crystal, symmetry, system, method, remark, calculated smallest direct gap [eV], lab value
ScAlIn2O6, R3, +2.4% biaxial strain in the (10-10) plane, TPSS, -, 2.534, -
Zr2HfO6, I4/mmm, on the lattice of Zr2TiO6, r²SCAN, -, 4.306, -
ordered Cd0.75Zn0.25Se, Pm, -, r²SCAN, -, 1.159, -
β-Si3N4, -, -, GGA-PBE, -, 4.448, "Si3N4 (γ, spinel, Fd-3m): band gap = 5.05 eV"
19H-SiC, P3m1, "+2% biaxial strain in the (10-10) plane, other dimensions held", GGA-PBE, -, 3.038, "unstrained SiC (3C, F-43m): smallest direct gap = 6.0 eV (298 K)"
SnPtTe4, -, "sheet, +2.4% biaxial strain in its plane", HSE03, -, 0.840, -
La2PbSnO6, R-3, -, r2SCAN0, -, 4.936, -
zinc-blende CdSe, F-43m, on the lattice of CdS, r²SCAN, -, 1.291, "unstrained CdSe (sphalerite, F-43m): band gap = 1.7 eV (300 K, direct)"
InN, -, -, HSE, -, 0.595, "band gap = 0.67 eV (wurtzite, 300 K)"
zinc-blende ZnS, F-43m, -1% biaxial strain in the (111) plane, GGA-PBE, -, 2.043, "unstrained ZnS (cubic, F-43m): band gap = 3.8 eV (single crystal)"
Ca3PI3, Pm-3m, -, GW (G0W0 from PBEsol), -, 2.613, -
PbZrO3, Amm2, +2% uniaxial strain along [010], HSE06@PBE, -, 3.989, -
ordered Hf0.5Ti0.5O2, Pc, on the lattice of HfZrO4, r²SCAN, -, 3.259, -
Sc3In3AlN7, Cm, +1% biaxial strain in the (001) plane, mBJ, -, 2.213, -
PbHfO3, Amm2, -, r²SCAN, -, 3.329, "PbHfO3 (perovskite, Pbam): band gap = 3.4 eV (optical measurement)"
NaScF4, P-6, +1% biaxial strain in the (11-20) plane, GGA-PBEsol, -, 5.993, -
Cd2ZnTe3, Imm2, +1.5% uniaxial strain along [001], GGA-PBE, -, 0.832, -
ordered MgSe0.25Te0.75, P3m1, "-1.5% biaxial strain in the (0001) plane, other dimensions held", WC, -, 2.035, -
ordered Mg0.5Cd0.5Te, R3m, -, GLLB-SC, -, 2.237, -
YGa3N4, Pm, -, RPBE, -, 1.548, -
YLaAl2O6, P-3m1, -, GGA-PBEsol, -, 3.548, -
ordered GaP0.25As0.5Sb0.25, Pm, -3.6% biaxial strain in the (001) plane, HSE, "doubtful: the step to a band edge, which was taken from another method's bands, may not hold here", 0.614, -
Tl3AsS3, R3m, -, HSE06@PBE, -, 1.301, -
zinc-blende MgS, -, -, GGA-PBE, -, 3.457, -